Calculated properties

HSE12s+SOC run on Ni2ZrGe2 (I4/mmm) finished: theoretical band gap = 0.0 eV
HSE06 run on YScGe (P4/nmm, No. 129) finished: volume = 23 Å³/atom
WC run on Ru5PdSi4 (P4/mmm, No. 123), in the Ru5GeSi4 lattice finished: density of states within about 0.2 eV of the Fermi level = 0.685 states/eV per atom
r2SCAN+D3(BJ)-ATM run on SnSi2Ge3N8 (Pm, No. 6) finished: hole mass (harmonic mean over directions) = 1.427 m_e
SevenNet-0+D3(BJ) (machine-learned potential) run on HfZrS4 (P2/m, No. 10) finished: lowest optical phonon at the zone centre (negative if imaginary) = 28.11 cm⁻¹
rVV10 run on RuO4 (C2/c, No. 15), 1.5 GPa finished: theoretical band gap = 2.1 eV
PBEsol run on Si (Pbam, No. 55) (remark: without LO-TO splitting) finished: highest zone-center phonon = 524 cm-1 [measured: Si (diamond cubic, Fd-3m): highest zone-centre phonon = 520.4 cm⁻¹ (Raman spectroscopy)]
PET-MAD-S 1.6 (machine-learned potential) run on Ti4AsSbBi2 (P2/m, No. 10) finished: formation energy = -0.4 eV/atom
SevenNet-0 (machine-learned potential) run on Cr2AlB (P63/mmc, No. 194), under uniaxial strain of -0.8% in the [11-20] direction (remark: without LO-TO splitting) finished: highest zone-center phonon = 884 cm-1
PBEsol run on Be2Si2P3Bi (C2) (remark: doubtful: the gap is so narrow that the bands may be inverted) finished: electron effective mass = 0.22 m_e
r2SCAN+D3(BJ) run on Hf2SnS2Se4 (P3m1), -1% uniaxial strain along [11-20] finished: volume = 24 Å³/atom
r2SCAN run on Cr2RuIr5 (I4/mmm) (remark: doubtful: the cell and its end members may not have kept one structure) finished: energy of mixing from CrIr3 and CrRu3 in the Pm-3m structure = -32.93 meV/atom